DFT results

chalcopyrite ZnGeAs2; revTPSS; calculated band-gap energy 0.31 eV [measured: band gap 1.15 eV (chalcopyrite, 300 K)]
M-type hexaferrite PbFe12O19, structure from r2SCAN with a Hubbard U correction; r²SCANh; calculated band-gap energy 2.30 eV [measured: band gap 2.3 eV]
ZnCr2Se4 (Fd-3m), on the r2SCAN structure; r²SCAN0; calculated band-gap energy 2.19 eV [measured: optical gap 1.3 eV (spinel, 298 K)]
Na2MnGe2Se6 (#140); DFT-HSE06; calculated band-gap energy 2.59 eV [measured: optical gap 1.93 eV (an indirect gap, at an unstated temperature, by UV-vis-NIR spectroscopy)]
AlVTe2O8 (#14), structure relaxed with r2SCAN+rVV10; HSE06 with spin-orbit coupling; calculated band-gap energy 3.93 eV [measured: band gap 2.9 eV (UV-vis diffuse reflectance)]
cryolite-type K3YF6 (#14); vdW-DF2; calculated band-gap energy 6.21 eV
Cs2ZnGe3Se8 (P212121); r²SCANh; calculated band-gap energy 2.40 eV [measured: band gap 2.31 eV (orthorhombic)]
monoclinic GeP (C2/m); PBE+D3; calculated band-gap energy 0.29 eV [measured: band gap 0.9 eV]
LiSrAl3N4 (#2), using the r²SCAN-relaxed structure; DD-RSH-CAM with spin-orbit coupling; calculated band-gap energy 4.91 eV [measured: optical gap 4.7 eV]
Ba3Bi2TeO9 (#165), using the r²SCAN-relaxed structure; an optimally tuned hybrid with spin-orbit coupling; calculated band-gap energy 2.66 eV
K2Au2SnS4 (#2); HSEsol; calculated band-gap energy 2.73 eV [measured: band gap 2.75 eV (triclinic)]
K2S (#225), structure relaxed with r2SCAN+rVV10; G₀W₀@r²SCAN; calculated band-gap energy 4.43 eV
Ga2Sn2S5 (Pna21), on the r2SCAN structure; G₀W₀@r²SCAN, plus r²SCAN's shift by spin-orbit coupling; calculated band-gap energy 2.58 eV [measured: Ga2Sn2S5 (orthorhombic): band gap 2.14 eV]
Eu2W3O12 (#15); B3LYP; calculated band-gap energy 3.08 eV
AuCl3 (#14); DFT-HSE06; calculated band-gap energy 2.76 eV
orthoferrite SmFeO3 (#62); PBE0 (remark: 4f levels left out); calculated band-gap energy 4.38 eV [measured: optical gap 2.06 eV]
AgGaTe2 (I-42d); r²SCAN0; calculated band-gap energy 2.14 eV [measured: band gap 1.32 eV (chalcopyrite, 298 K, direct)]
PdSe (#135); DFT-r2SCAN; calculated band-gap energy 0.35 eV [measured: PdSe (B34, P42/m): band gap 0.2 eV (polycrystal, thermal gap, n-type)]
Na2Ga2GeS6 (#43); HSE06+D3; calculated band-gap energy 4.01 eV [measured: band gap 3.1 eV]
Cs2Ag2TiS4 (#132), structure relaxed with r2SCAN+rVV10; G₀W₀@r²SCAN, plus r²SCAN's shift by spin-orbit coupling; calculated band-gap energy 2.87 eV [measured: band gap 2.44 eV (optical absorption)]
C40 CrSi2 (P6222); DFT-PBEsol; calculated band-gap energy 0.34 eV [measured: band gap 0.3 eV (approximate value)]
NaCl-type YbS, using the r²SCAN-relaxed structure; TASK; calculated band-gap energy 0.00 eV [measured: optical gap 1.1 eV (optical absorption)]
SrHI3O9 (#14); optB86b-vdW; calculated band-gap energy 3.02 eV
Hg3Se2Br2 (C2/m), on the r2SCAN+rVV10 structure; G₀W₀@r²SCAN, plus r²SCAN's shift by spin-orbit coupling; calculated band-gap energy 2.65 eV [measured: band gap 2.22 eV (direct)]
WOF4 (#2); HSEsol (remark: it relaxed far from the starting structure); calculated band-gap energy 6.55 eV
orthorhombic perovskite SrZrO3 (#62), using the r²SCAN-relaxed structure; G₀W₀@r²SCAN, plus r²SCAN's shift by spin-orbit coupling; calculated band-gap energy 5.89 eV
CaV2O6 (C2/m), on the r2SCAN structure; LAK; calculated band-gap energy 3.30 eV
yellow-phase CsPbI3; PBE0; calculated band-gap energy 3.90 eV
witherite (BaCO3); DFT-HSE06; calculated band-gap energy 6.28 eV
1T-TiTe2 (#164), structure relaxed with r2SCAN+rVV10; LAK; calculated band-gap energy 0.00 eV [measured: band gap 0 eV (metallic, no gap)]
half-Heusler LiCdP, using the r²SCAN-relaxed structure; QSGW; calculated band-gap energy 1.65 eV [measured: band gap 1.3 eV (half-Heusler)]
chalcopyrite LiInTe2, structure relaxed with r2SCAN+rVV10; G₀W₀@HSE06; calculated band-gap energy 2.87 eV [measured: band gap 1.5 eV (tetragonal, direct)]